With r2SCAN, we obtain for hauerite (MnS$_2$) a lattice constant a of 6.062 Å. Experimentally, it has a = 6.1 Å (cubic).
Calculations on CSnTi$_2$ MAX phase [P6$_3$/mmc] with BEEF-vdW yield a lattice constant a of 3.177 Å and a lattice parameter c of 13.795 Å. As measured, it has a = 3.16, c = 13.67 Å (MAX phase).
Calculations on rutile-type H$_2$Mg with BEEF-vdW yield a formation enthalpy of -0.20 eV atom⁻¹. Experiment gives H2Mg (P42/mnm) a formation enthalpy of -75.3 kJ/mol (rutile).
With optB86b-vdW, we obtain for wurtzite OZn [P6$_3$mc] a longitudinal sound speed of 5.83 km s⁻¹, a transverse elastic wave velocity of 2.66 km s⁻¹ and a Debye temperature θ$_D$ of 388 K. In the lab, it shows a longitudinal speed of sound of 5.96 km/s (Voigt-Reuss-Hill average of measured elastic constants), a transverse speed of sound of 2.95 km/s (zincite) and a Debye temperature of 416 K (wurtzite, extrapolated to 0 K).
With HSE06+D3, we obtain for CuP2 [P21/c] a computed band gap E$_g$ of 1.45 eV. Experimentally, CuP2 (P21/c) has a band gap of 1.55 eV (optical absorption edge at room temperature).
With PBEsol, we obtain for beta-BFe [Pnma] a spin moment at the Fe site of 1.13 Bohr magnetons. Experiment gives BFe (Pnma) an ordered moment of 1.1 μB (for Fe, 4 K, magnetisation).
With HSEsol, we obtain for spinel Sn3N4 [Fd-3m] a shear modulus (isotropic average) of 115 GPa, an aggregate Young's modulus of 291 GPa, a polycrystalline Poisson's ratio ν of 0.267, a single-crystal elastic constant C11 of 311 GPa, a single-crystal elastic constant C12 of 157 GPa and a single-crystal elastic constant C13 of 157 GPa. When it is measured, the shear modulus is 64 GPa (γ, spinel, nanoindentation).
With PBE, we obtain for CdI2-type Cl$_2$V [P$\bar{3}$m1] a computed min. direct gap of 1.53 eV.